| formula | space group | method | remark | E_form [eV atom⁻¹] | measured |
|---|---|---|---|---|---|
| CuAl2-type dimanganese boride | - | rev-vdW-DF2 | - | -0.44 | formation enthalpy -91.6 kJ/mol (tetragonal, 298 K) |
| antifluorite Rb2S | Fm-3m | vdW-DF2 | - | -1.21 | formation enthalpy -365 kJ/mol (298 K) |
| Li2PbGeS4 | I-42m | rVV10 | - | -0.89 | - |
| A15 trimolybdenum silicide | #223 | hybrid DFT (HSE06) | - | -0.34 | formation enthalpy -125.2 kJ/mol (298 K, combustion calorimetry) |
| smithsonite (zinc(II) carbonate) | - | optB88-vdW | - | -1.57 | formation enthalpy -194.2 kcal/mol, or -1.684 eV/atom (298 K) |
| wurtzite zinc monosulfide | #186 | DFT-PBEsol | - | -0.82 | ZnS (F-43m): formation enthalpy -206.1 kJ/mol, or -1.068 eV/atom |
| Sr2SnS3F2 | #62 | B3LYP | - | -2.38 | - |
| rock-salt PbTe | Fm-3m | B3LYP | - | -0.51 | formation enthalpy -70.7 kJ/mol (298 K) |
| senarmontite (antimony sesquioxide) | - | DFT-PBEsol | - | -1.32 | formation enthalpy -1423.2 kJ/mol for Sb4O6 (cubic, 298 K) |
| Ca2AlNbO6 | #14 | r²SCAN+D4 | - | -3.33 | - |
| tetragonal palladium monosulfide | - | revPBE | - | -0.31 | formation enthalpy -75 kJ/mol (298 K, thermochemical tables) |
| Sb5O7I | P21/c | BLYP | it relaxed far from the starting structure | -1.21 | - |
| CsCl-type iron monoaluminide | - | HSE06+D3 | - | -0.20 | formation enthalpy -50 kJ/mol (B2) |
| KH | Fm-3m | RPBE | - | -0.15 | formation enthalpy -57.7 kJ/mol (powder, tabulated standard enthalpy of formation) |
| zircon-type yttrium orthoarsenate | #141 | DFT-PBEsol | - | -2.46 | - |
| CsCl-type ScPd | - | BEEF-vdW, with its ensemble's spread | - | -0.88 | formation enthalpy -179 kJ/mol |
| inverse Heusler Fe2CoGa | - | BEEF-vdW, with its ensemble's spread | - | -0.13 | - |
| siderite (iron(II) carbonate) | - | rVV10 | - | -1.30 | formation enthalpy -747.68 kJ/mol, or -1.5498 eV/atom (siderite, 298 K) |
| alpha-Zn3P2 | P42/nmc | r²SCAN+D4 | - | -0.27 | formation enthalpy -165.3 kJ/mol (298 K) |
| Li2O | Fm-3m | vdW-DF-cx | - | -1.88 | formation enthalpy -142.6 kcal/mol (anti-fluorite, 298 K) |
| Zn2PN3 | Cmc21 | OFR2 | - | -0.48 | - |
| hexagonal rhenium diboride | #194 | RPBE | - | -0.43 | - |
| scheelite calcium wolframate | - | B3LYP | - | -2.89 | formation enthalpy -392.5 kcal/mol (298 K) |
| alpha-stannous sulfide | #62 | revPBE+D3 | - | -0.55 | formation enthalpy -100 kJ/mol (298 K) |
| Bi2MnTe4 | R-3m | PBE+U | - | -0.31 | - |
| Hf2Au | #139 | revPBE | - | -0.43 | - |
| LuCoC2 | Amm2 | vdW-DF-cx | - | -0.42 | - |
| C54-titanium disilicide | - | BEEF-vdW, with its ensemble's spread | - | -0.53 | formation enthalpy -42.9 kcal/mol (orthorhombic) |
| FeB-type TiSi | Pnma | r²SCAN+D3 | - | -0.84 | formation enthalpy -39.2 kcal/mol (298 K) |
| defect chalcopyrite cadmium indium telluride | - | MS2 | - | -0.33 | - |
| L12 YPt3 | Pm-3m | hybrid DFT (HSE06) | - | -1.14 | formation enthalpy -348 kJ/mol, or -0.901 eV per atom (give or take 0.021, by direct synthesis calorimetry) |
| monoclinic sodium metathioantimonite | - | vdW-DF2 | - | -0.81 | - |